WC gives InGa2As2Sb (space group P3m1) a formation enthalpy of -0.15 eV/atom.

DFT (PBE) predicts that BaMnSb2 (space group I4/mmm) has a largest atomic spin magnetic moment of 3.631 μB. In experiments on it, the ordered moment is 3.95 μB (for Mn, at 4 K, by neutron diffraction, on a single crystal).